When NiCu5O8 (space group R-3m) is calculated with GGA-PBEsol, the DOS near EF (about ±0.4 eV) is 0.899 states/eV per atom and the highest spin magnetic moment among all atomic sites is 0.001 μ_B.

We ran DFT-LDA on H4CdZnO4 (space group P2/m) and found that its reciprocal of the direction-averaged inverse hole effective mass is 1.178 m_0.

When the (11-20) surface of Na5Cl4Br (space group R-3m) (6.0 Å film) is calculated with GGA-PBEsol, the average distance from each atom to its closest neighbor is 2.772 Å, the extent of the slab's atomic coordinates along the surface normal is 4.301 Å and the shortest interatomic distance is 2.713 Å.

When zirconium(IV) silicate (space group C2) is calculated with GGA-PBE, the enthalpy of formation is -2.98 eV per atom. Measurements on ZrSiO4 (zircon, I41/amd) find a formation enthalpy of -2033.4 kJ/mol (298 K).

We ran GGA-PBE on the (110) surface of ZrTi2N2O (space group I4mm) (4.4 Å film) (remark: doubtful: it includes the strain energy of another functional's geometry) and found that its surface formation energy is 1.02 J/m2.

When spinel MgY2S4 (space group Fd-3m) is calculated with PET-OMat-S+D3(BJ) (machine-learned potential), the volume is 24.1 Å^3/atom.

We ran optB88-vdW on ε-hafnium(II) hydride and found that its volume is 8.5 Å^3/atom. As measured, it has a volume of 8.77 Å³/atom (diffraction).

We ran GGA-PBEsol on MgZnSe2 (space group R3m) and found that its electron band mass is 0.12 m_0.